First-principles data

Re1 S4 Sn1 (space group P-6m2) by rVV10 => density of states within about 0.2 eV of the Fermi level 0.387 states/eV per atom
NbRuCuAl (space group Pmmm), +1.6% biaxial strain in the (001) plane by r²SCAN => longest distance from Al to its first shell of neighbours 2.686 Å, strain normal to the (001) plane -1.076 %
Ca3 Hf2 O9 Zr1 (space group P4/mmm) by GGA-PBEsol => density 5.800 g/cm³, mean distance to the nearest neighbour 2.207 Å, lattice constant a 4.081 Å, lattice constant c 12.25 Å, mean distance from the Ca site to its 12 nearest neighbours 2.886 Å
Mn2 O4 Sb1 (space group P-1) by PBE+U => formation energy -1.8 eV/atom
Bi2IBr (space group Cm), +3% shear strain between [100] and [010] by PBE+D3(BJ) => mean electron effective mass 0.23 m_e
Co6TaGeSi (space group P-6), spins alternating (0001) planes by LDA (remark: doubtful: it includes the strain energy of another functional's geometry) => energy relative to the ferromagnetic start -1.71 meV per Co atom
Ag3 Co2 Cu11 (space group P3m1) by MACE-MPA-0 (machine-learned potential) => lowest optical phonon at the zone centre (negative if imaginary) 18.58 cm⁻¹
wurtzite SiGe (space group P63mc) by GFN1-xTB (tight binding) (remark: without LO-TO splitting) => highest zone-center phonon frequency 333 cm-1; vs measured: Si0.5Ge0.5 (diamond-type random alloy, Fd-3m): highest zone-centre phonon 490 cm⁻¹ (film, 300 K, Raman scattering)
Fe1 Hf2 Ni1 O6 (space group R3), (0001) in-plane biaxial strain of +1.5% by GGA-PBEsol => largest spin moment on one atom 3.671 μB, mean in-plane stress, positive in tension 5.901 GPa
GdNi4Si2 (space group P42/mnm) by PBE+U => net magnetic moment 1.1 μB/atom
CdZnTe2 (space group P-4m2), +2.4% biaxial strain in the (110) plane, other dimensions held by PET-OMat-S (machine-learned potential) => lowest optical phonon at the zone centre (negative if imaginary) 47.03 cm⁻¹
AlB7N8 (space group P-6m2) by HSE06 => calculated band gap 4.6 eV